revPBE+D3 gives hexagonal LaBr₃ a cell parameter a of 7.892 Å and a lattice constant c of 4.506 Å. Experimentally, it has a = 7.965, c = 4.512 Å.

r2SCAN+rVV10 gives Be4Si2O7(OH)2 in Cmc21 a cohesion energy of 5.97 eV/atom.

DFT (r2SCAN) gives Ni₂LuB₂C in #139 a cell volume per atom of 10 Å^3/atom.

optB86b-vdW predicts that calomel (HgCl) has an enthalpy of formation of -0.7 eV/atom. Measurements on it find a formation enthalpy of -265 kJ/mol for Hg2Cl2 (298 K).

r2SCAN+U predicts that Fe₂CoO₄ in #74 (remark: in the model cell's axes, which needn't be the real crystal's) has a C11 of 310 GPa, a C12 of 122 GPa, a C13 of 152 GPa, a C33 of 267 GPa, a C44 of 80.7 GPa and a C66 of 55.1 GPa.

MS2 predicts that tetragonal InAgSe₂ has a cell parameter a of 6.119 Å and a lattice constant c of 11.866 Å. When it is measured, a = 6.09 Å (chalcopyrite, 300 K).

revPBE predicts that MnPS₃ in #12 (remark: it relaxed far from the starting structure; in its own antiferromagnetic order) has a net magnetic moment μ of 0.0 μ_B/atom.

B3LYP gives Fe₂MgO₄ in #74 a Fe spin magnetic moment ms of 3.92 μ_B. When Fe2MgO4 (spinel, Fd-3m) is measured, the ordered moment is 3.89 μB (for Fe, Fe3+ on tetrahedral A site, 14 mol% Mg on A sites, neutron diffraction).